{"formula": "YCo₄Ge₂", "sg": "P4₂/mnm", "xc": "PBEsol", "magnetization M [Bohr magnetons per atom]": 0.0}
{"formula": "GdBrF", "sg": "R3m", "xc": "r2SCAN+rVV10", "magnetization M [Bohr magnetons per atom]": 2.7}
{"formula": "Li₃FeO₄", "sg": "Cmmm", "xc": "r2SCAN+U", "maximum magnetic moment on an individual atom [μ_B]": 2.53, "saturation magnetization [T]": 0.00, "magnitude of the spin polarisation P at the Fermi energy [%]": 0.0, "energetic preference for ferromagnetism over the lowest-lying alternative ordering [meV per magnetic atom]": -5}
{"formula": "Y₂FeCrO₆", "sg": "P2₁/c", "xc": "r2SCAN+U", "maximum magnetic moment on an individual atom [μ_B]": 3.97, "saturation magnetization [T]": 0.21, "energetic preference for ferromagnetism over the lowest-lying alternative ordering [meV per magnetic atom]": -42}
{"formula": "Lu₁₃Pd₆", "sg": "Im-3", "xc": "r2SCAN", "maximum magnetic moment on an individual atom [μ_B]": 0.50, "saturation magnetization [T]": 0.07, "magnitude of the spin polarisation P at the Fermi energy [%]": 19, "energetic preference for ferromagnetism over the lowest-lying alternative ordering [meV per magnetic atom]": 55}
{"formula": "TiVBr2Cl2", "sg": "P2/m", "xc": "r2SCAN+U+rVV10", "E_f [eV atom⁻¹]": -1.5}
{"formula": "LuCu₃ZnS₄", "sg": "Pmc2₁", "xc": "HSE06", "calculated Eg (direct) [eV]": 2.00}
{"formula": "KCo₂F₆", "sg": "P4₂/mmc", "xc": "r2SCAN+U", "magnetization M [Bohr magnetons per atom]": 0.1}
{"formula": "Ag₂S", "sg": "P42₁2", "xc": "r2SCAN+D4", "volume [Å3/atom]": 21, "experiment": "Ag2S (P21/c): volume = 18.95 Å³/atom (diffraction)"}
{"formula": "Rb₄NiO₂I₃", "sg": "P-1", "xc": "r2SCAN", "magnetization M [Bohr magnetons per atom]": 0.1}
{"formula": "NaAuO", "sg": "I4/mmm", "xc": "r2SCAN", "theoretical density [g/cc]": 7.75, "energy relative to competing phases [meV per atom]": 3, "cohesive energy Ec [eV atom⁻¹]": 3.38}
{"formula": "Ag₂Pb₃Se₄", "sg": "R-3m", "xc": "r2SCAN+rVV10", "volume [Å3/atom]": 26}
{"formula": "ZrTiSn", "sg": "P6₃/mmc", "xc": "r2SCAN", "magnetization M [Bohr magnetons per atom]": 0.0}
{"formula": "LiMn₅Ge₂", "sg": "I-42d", "xc": "PBE", "calculated bandgap [eV]": 0.0}
{"formula": "Li₂AgO₂", "sg": "P-4m2", "xc": "r2SCAN", "theoretical density [g/cc]": 4.78, "energy relative to competing phases [meV per atom]": 113, "cohesive energy Ec [eV atom⁻¹]": 3.57, "density of states at the Fermi energy [per eV per atom]": 0.26}
{"formula": "NdAgAs₂", "sg": "P4/nmm", "xc": "PBE", "theoretical density [g/cc]": 7.62, "energy relative to competing phases [meV per atom]": 6, "density of states at the Fermi energy [per eV per atom]": 0.24}
{"formula": "ZnPt(CN)3", "sg": "P21/m", "xc": "r2SCAN", "maximum magnetic moment on an individual atom [μ_B]": 0.25, "saturation magnetization [T]": 0.00, "energetic preference for ferromagnetism over the lowest-lying alternative ordering [meV per magnetic atom]": -19.4}
{"formula": "GdAl₂", "sg": "P6₃/mmc", "xc": "r2SCAN", "remark": "the magnetic order is undecided", "maximum magnetic moment on an individual atom [μ_B]": 7.33, "saturation magnetization [T]": 0.00, "magnitude of the spin polarisation P at the Fermi energy [%]": 0.0, "energetic preference for ferromagnetism over the lowest-lying alternative ordering [meV per magnetic atom]": -1, "experiment": "GdAl2 (Fd-3m): saturation moment per atom = 2.37 μB (printed per Gd atom)"}
{"formula": "Rh₃TlPbTe₂", "sg": "R-3m", "xc": "r2SCAN", "volume [Å3/atom]": 22}
{"formula": "TlVCl₃", "sg": "P6₃/mmc", "xc": "HSE06", "E_f [eV atom⁻¹]": -1.6}
{"formula": "CaNiO2Cl", "sg": "Cmcm", "xc": "r2SCAN+U", "remark": "the magnetic order is undecided", "maximum magnetic moment on an individual atom [μ_B]": 0.94, "saturation magnetization [T]": 0.00, "energetic preference for ferromagnetism over the lowest-lying alternative ordering [meV per magnetic atom]": -0.4}
{"formula": "Pb2LuSbO6", "sg": "R3", "xc": "r2SCAN+rVV10", "magnetization M [Bohr magnetons per atom]": 0.0}
{"formula": "Mn₂Ni₄AlSi", "sg": "P4/mmm", "xc": "r2SCAN", "theoretical density [g/cc]": 7.11, "cohesive energy Ec [eV atom⁻¹]": 4.65, "density of states at the Fermi energy [per eV per atom]": 0.36}
{"formula": "K₂MgCl₄", "sg": "I4/mmm", "xc": "r2SCAN+rVV10", "theoretical density [g/cc]": 2.18, "energy relative to competing phases [meV per atom]": 14, "cohesive energy Ec [eV atom⁻¹]": 3.55}